First-principles data

r²SCAN gives Fe$_2$Ga (P2$_1$/m, No. 11) a lattice constant a of 3.131 Å, a lattice constant b of 4.030 Å, a lattice constant c of 6.143 Å, a density of 8.038 g/cm³, a mean distance to the nearest neighbour of 2.507 Å and a mean distance from Fe to its 10 nearest neighbours of 2.564 Å.

HSE06 predicts that Tl substituting for In in BiInO3 (Pnma) (12.5% Tl) has a computed widest gap near the Fermi level of 3.199 eV and a computed gap between filled and empty levels of 3.199 eV.

AM05 predicts that a Sc$_4$PtIn$_3$(110) slab (P4/mmm, No. 123) (thickness t = 4.6 Å) (remark: doubtful) has a density of states within about 0.2 eV of the Fermi level of 0.835 states/eV per atom.

r²SCAN+SOC gives the point defect $\mathrm{P_{N}}$ (next to 4 Hf) in LaCuHf$_2$N$_4$ (Cmcm, No. 63) (site fraction 1/16) (remark: doubtful: it includes the strain energy of another functional's geometry) a substitution energy of 1.81 eV.

PBEsol gives the point defect $\mathrm{Mn_{Ti}}$ in TiFe$_4$Au (F$\bar{4}$3m, No. 216) (site fraction 1/4) (remark: doubtful) a density of states within about 0.4 eV of the Fermi level of 1.048 states/eV per atom, a spin polarisation near the Fermi level of -14.67 %, a net spin moment of the cell of 29.77 μB and a largest spin moment on one atom of 2.885 μB.

HSEsol gives a NbPd$_3$Zn$_2$(110) slab (P4/mmm, No. 123) (thickness t = 8.0 Å) (remark: doubtful: it includes the strain energy of another functional's geometry) a surface energy of 1.94 J/m².

HSE06 gives a CaMg$_3$(10$\bar{1}$1) slab (P6$_3$/mmc, No. 194) (thickness t = 3.9 Å) (remark: doubtful: it includes the strain energy of another functional's geometry) a surface energy of 0.66 J/m².

PBEsol gives Pd2InGa (P4/mmm) a volume of 15.8 Å³ per atom.

PET-OMat-S+D3(BJ) (machine-learned potential) predicts that an AgZnPS$_4$(100) slab (I$\bar{4}$, No. 82) (thickness t = 11.3 Å) has a surface energy of 0.45 J/m².

MACE-MPA-0 (machine-learned potential) gives the point defect $\mathrm{Hg_{Al}}$ in In$_5$AlP$_4$As$_2$ (Pm, No. 6) (site fraction 1/4) a substitution energy of 1.45 eV.

r²SCAN predicts that the neutral point defect $\mathrm{V_{Sn}}$ in Hf$_3$SnN$_2$ (P6$_3$/mmc, No. 194) (36 atoms per supercell, pure elements as reference) has a defect formation energy of 1.93 eV.

PBEsol predicts that a Ni$_2$HfGe$_2$(100) slab (I4/mmm, No. 139) (thickness t = 3.8 Å) has a density of states within about 0.2 eV of the Fermi level of 0.735 states/eV per atom.

SOGGA gives a Pd$_4$Ni$_5$(110) slab (I4/mmm, No. 139) (thickness t = 11.0 Å) a density of states within about 0.2 eV of the Fermi level of 1.556 states/eV per atom, a spin polarisation near the Fermi level of -76.94 % and a largest spin moment on one atom of 0.839 μB.

PET-OMat-S (machine-learned potential) predicts that a La$_2$Ni(110) slab (C2/m, No. 12) (thickness t = 3.5 Å) has a surface energy of 0.85 J/m².

HSE06 predicts that a Sr$_2$HgAsSb(100) slab (Cmc2$_1$, No. 36) (thickness t = 9.2 Å) has a computed smallest direct gap of 1.679 eV.

r²SCAN gives the point defect $\mathrm{Ge_{Mn}}$ (next to 4 Co and 4 Mn) in Mn$_2$CoAl (F$\bar{4}$3m, No. 216) (site fraction 1/16) a lattice constant a of 5.917 Å, a mean distance from the doped site to its 8 nearest neighbours of 2.480 Å and a change in volume per atom of 0.546 %.

As measured, Fe2O3 (C2/c) has a volume of 10.07 Å³/atom (293 K, diffraction). PBEsol gives Fe$_2$O$_3$ (ferric oxide) (R$\bar{3}$c, No. 167) a volume of 8.5 Å³ per atom.

HSE06 predicts that Pb substituting for Sc (site 1 of 2) in YSc4AlN6 (Pmmm) (1 in 8) (remark: doubtful: it includes the strain energy of another functional's geometry) has a substitution energy of 7.34 eV.

SOGGA predicts that the point defect $\mathrm{Si_{Ga}}$ (site 3 of 4) in Ga$_4$Al$_3$AsSb$_6$ (Cm, No. 8) (site fraction 1/12) (remark: doubtful: it includes the strain energy of another functional's geometry) has a substitution energy of 1.04 eV.

r²SCAN+D3(BJ) gives a 2D sheet of Hf$_3$S$_3$Se$_2$Te (Cm, No. 8) (number of layers: 1) an ionization potential of 5.30 eV.

PET-OMat-S (machine-learned potential) predicts that the point defect $\mathrm{Hf_{Cu}}$ in chalcopyrite copper gallium diselenide (site fraction 1/8) has a substitution energy of 1.06 eV.

HSE06 predicts that a (100)-oriented slab of Ta$_2$NbAl$_2$ (approximately 14 Å thick, indexed in the ordered unit cell, with Ga on the outermost Al sites) has a work function of 4.38 eV.

r²SCAN+rVV10 predicts that a (010) slab of SrTeO$_4$ (strontium tellurate) (P2/c, No. 13) (thickness t = 18.1 Å) has an ionization potential of 5.89 eV.

HSE06 gives the point defect $\mathrm{Nb_{Ta}}$ (next to 4 Mo and 4 W) in Ta$_4$W$_3$Mo (Pmmm, No. 47) (site fraction 1/16) a substitution energy of 0.13 eV.

SOGGA gives the point defect $\mathrm{Si_{As}}$ (next to 1 Al and 3 In) in InAlAsSb (P3m1, No. 156) (site fraction 1/8) a computed gap between filled and empty levels of 0.000 eV.

LDA gives a Cd$_2$OSe(100) slab (Cmc2$_1$, No. 36) (thickness t = 7.5 Å) an ionization potential of 6.02 eV.

r²SCAN+SOC gives the neutral point defect $\mathrm{V_{Ir}}$ (site 2 of 4) in Y$_3$ZrIr$_8$ (Cm, No. 8) (36 atoms per supercell) (remark: doubtful: the average over energy may be far from the value at the Fermi level itself, and can even change the other way) a density of states within about 0.4 eV of the Fermi level of 0.722 states/eV per atom.

r²SCAN gives Se substituting for Sn in Cu2HgSnS4 (I-42m) (1 in 5) a substitution energy of 2.75 eV.

vdW-DF2 predicts that a neutral Sb-on-Ga antisite (site 2 of 6) in InGa6As4Sb3 (P1) (28-atom cell) (remark: doubtful) has a net spin moment of the cell of 0.220 μB and a largest spin moment on one atom of 0.031 μB.

HSE06 gives the neutral point defect $\mathrm{Sn_{Mg}}$ (site 1 of 2) in Mg$_2$PbSnSe$_4$ (Pmm2, No. 25) (32 atoms per supercell, pure elements as reference) a defect formation energy of 2.00 eV.

r²SCAN predicts that a cubic magnesium silicide(311) slab (thickness t = 22.9 Å) has a surface energy of 1.31 J/m².

LDA predicts that vanadium substituting for Ti (site 1 of 3) in Ti$_5$Mo$_2$C$_7$ (R$\bar{3}$m, No. 166) (doped with 20% vanadium) has a density of states within about 0.4 eV of the Fermi level of 0.345 states/eV per atom.